DFT results

Zr₂SiAsTe₂ in P4̄m2, tetragonal was studied in r2SCAN+D3(BJ) (remark: without LO-TO splitting), where its ω_max(Γ) equals 343 cm⁻¹.
Within HSE06, yttrium indium oxide in Pnma, orthorhombic (+1.5% (001) biaxial strain) is found to have a lowest zone-centre optic mode frequency (negative when imaginary) of 72.31 cm⁻¹.
MoNi in Pmma (+2.25% shear strain between [001] and [100]) was studied in HSE06 (remark: without LO-TO splitting), where its ω_max(Γ) equals 259 cm⁻¹.
Within evGW0@r2SCAN, Cd2Zn2S3Se in R3m is found to have a calculated VBM–CBM gap of 2.4 eV.
Within rVV10, Ti₃S₃Se₂Te in R3, rhombohedral is found to have a volume of 22 A^3/atom.
beta-HgS in F-43m (+0.5% uniaxial strain along [001]) was studied in optPBE-vdW (remark: without LO-TO splitting), where its ω_max(Γ) equals 152 cm⁻¹. As measured, HgS (F-43m) has a highest zone-centre phonon of 177 cm⁻¹ (film, optical spectra).
β-PbO2 in P42/mnm was studied in r²SCAN, where its lattice parameter a equals 4.987 Å, its unit cell dimension c equals 3.403 Å, its ρ_calc equals 9.389 g/cc, its mean nearest-neighbour distance equals 2.167 Å and its average distance between Pb and its 6 nearest neighbours equals 2.174 Å. Measurements on it find a = 4.93, c = 3.37 Å (rutile) and a density of 9.63 g/cm³ (plattnerite, calculated from unit cell).
IrRh in Pmmn, orthorhombic was studied in PBEsol, where its bulk resistivity at room temperature equals 6 uOhm cm.
ZnHgSeTe in P3m1, trigonal (+3% (001) biaxial strain) was studied in r²SCAN (remark: without LO-TO splitting), where its ω_max(Γ) equals 212 cm⁻¹.
WRu₂Ir in P4/mmm, tetragonal was studied in LDA, where its density of states within about 0.2 eV of the Fermi energy equals 0.705 states/eV per atom and its mean Fermi velocity ⟨vF⟩ equals 4.914 10⁵ m/s.
B₄PAsSb₂ in R3m, rhombohedral (-1% uniaxial deformation along [112̄0]) was studied in PET-OMAD-S+D3(BJ) (machine-learned potential), where its lowest zone-centre optic mode frequency (negative when imaginary) equals 73.88 cm⁻¹.
Within r2SCAN+D3(BJ), Ag2TeBr6 in R-3 is found to have a ρ_calc of 5.188 g/cc, a mean nearest-neighbour distance of 2.753 Å, a lattice parameter a of 7.023 Å, a unit cell dimension c of 18.50 Å and an average nearest-neighbor distance at the 3-coordinate Br site of 2.831 Å.
MgZnO2 in P-6m2 was studied in LMBJ, where its calculated VBM–CBM gap equals 3.5 eV. As measured, Mg0.5Zn0.5O (alloy) has a band gap of 4.5 eV (film, metastable solid solution).
MoSTe in Cm, monoclinic (+1.5% uniaxial deformation along [010]) was studied in rVV10, where its lowest zone-centre optic mode frequency (negative when imaginary) equals 76.00 cm⁻¹.
In₄AsSb₃ in P3m1, trigonal was studied in vdW-DF, where its E_f equals -0.2 eV atom⁻¹.
cadmium diphosphide in P6₃/mmc, hexagonal was studied in MACE-MPA-0 (machine-learned potential) (remark: doubtful: it relaxed to a cell whose proportions differ from the given one's by over 8%; without LO-TO splitting), where its ω_max(Γ) equals 441 cm⁻¹. When CdP2 (P43212) is measured, the highest zone-centre phonon is 465.7 cm⁻¹ (single crystal, infrared reflectance).
Within vdW-DF3-opt1, ZrTi₅N₆ in P4/mmm, tetragonal is found to have a volume of 10 A^3/atom.
ZnIrF₆ in R3̄, rhombohedral was studied in HSE06, where its volume equals 13 A^3/atom.
Al₂NP in P3m1, trigonal (+0.8% (112̄0) biaxial strain) was studied in r²SCAN, where its calculated VBM–CBM gap equals 0.0 eV.
KLaIn2I6 in R3 was studied in PBEsol, where its lowest zone-centre optic mode frequency (negative when imaginary) equals 22.85 cm⁻¹, its mean high-frequency relative permittivity equals 4.651 and its mean long-wavelength refractive index equals 2.157.
Sc₆Sn₂SiTe₃ in C2/m, monoclinic (at 1 GPa) was studied in r²SCAN, where its volume equals 25 A^3/atom.
Within r2SCAN0, RbCdYCl₆ in P312, trigonal is found to have a calculated VBM–CBM gap of 6.8 eV.
Within MACE-MPA-0 (machine-learned potential), KNaMgSiS₄ in I222, orthorhombic is found to have a max. Γ phonon freq. (computed cell) of 489.7 cm⁻¹.
Within HSE06, fluorite-type strontium chloride in Fm3̄m, cubic (+2.4% (111) biaxial strain) is found to have a calculated smallest valence-to-conduction band gap at the same k-point of 6.718 eV. When unstrained SrCl2 (Fm-3m) is measured, the band gap is 7.5 eV.